- CdIn2SiO6 (P-6m2): SevenNet-l3i5 (machine-learned potential) lowest optical phonon at the zone centre (negative if imaginary) -207.7 cm⁻¹
- CoAgCuPd (P3m1, No. 156), under biaxial strain of +2.4% in the (0001) plane: r2SCAN density of states within about 0.4 eV of the Fermi level 0.707 states/eV per atom, spin polarisation near the Fermi level -59.56 %, largest spin moment on one atom 2.059 μB
- Li$_4$CoCuIn$_2$ (R3m, No. 160): MACE-MPA-0 (machine-learned potential) lowest optical phonon at the zone centre (negative if imaginary) 69.98 cm⁻¹
- Sn$_2$S$_3$Se (Imm2, No. 44), -2.4% [100] uniaxial strain: HSE06@PBE calculated band gap 1.22 eV
- stannite CuZn$_2$GaS$_4$, uniaxial ε_[001] = +2%, ε$_⊥$ = 0: r2SCAN hole mass (harmonic mean over directions) 0.558 m_e, energy relative to the unstrained cell 2.628 meV/atom, uniaxial stress, positive in tension 2.202 GPa
- Fe2BSb (P21), +0.75% biaxial strain in the (001) plane: PBE magnetic moment 0.92 μB per atom
- Au2S (Pn-3m), at 3 GPa: AM05 volume 23.2 Å³ per atom; vs expt.: Au2S (Pn-3m) at ambient pressure: volume = 21.09 Å³/atom (diffraction)
- GeSi$_3$ (Cm, No. 8), +1.5% [100] uniaxial strain: Tersoff (force field) energy relative to the unstrained cell 2.023 meV/atom, uniaxial stress, positive in tension 2.112 GPa
- SnZrNb2S8 (P3m1), -1.6% biaxial strain in the (0001) plane: PBE+D3(BJ) density of states within about 0.4 eV of the Fermi level 0.322 states/eV per atom, energy relative to the unstrained cell 5.761 meV/atom, mean in-plane stress, positive in tension -3.000 GPa
- Pb$_2$CGe (P$\bar{4}$m2, No. 115): PET-OMAD-S (machine-learned potential) lowest optical phonon at the zone centre (negative if imaginary) 20.91 cm⁻¹
- MgZnO2 (P3m1), -2.4% biaxial strain in the (0001) plane: HSE06@PBE calculated band gap 3.11 eV; vs expt.: MgZnO2 (alloy, P63mc): band gap = 4.5 eV (film)
- Sn3SSe2 (Immm): PET-OMat-S (machine-learned potential) formation energy -0.43 eV per atom
- wurtzite CdS (P6$_3$mc, No. 186): rSCAN hole mass (harmonic mean over directions) 0.390 m_e; vs expt.: hole mass = 0.8 m_e (density-of-states)
- Li$_5$PS$_4$Cl$_2$ (Amm2, No. 38), under biaxial strain of +1% in the (001) plane: GLLB-SC (remark: doubtful) hole mass (harmonic mean over directions) 1.676 m_e
- MgCrPBr (Pmm2, No. 25): r2SCAN magnetic moment 1.00 μB per atom
- TaHf$_5$ (P$\bar{6}$2m, No. 189), with the lattice vectors of ScHf$_5$: LDA density of states within about 0.2 eV of the Fermi level 1.224 states/eV per atom